With MACE-MPA-0+D3(BJ) (machine-learned potential), we obtain for tantala in Cmmm, orthorhombic an atomic volume of 14.1 A^3/atom. In the lab, Ta2O5 (Pmmm) shows a volume of 12.73 Å³/atom (diffraction).
Calculations on CNTi2 in P4/mmm, tetragonal with PET-OMAD-S (machine-learned potential) yield an atomic volume of 9.5 A^3/atom.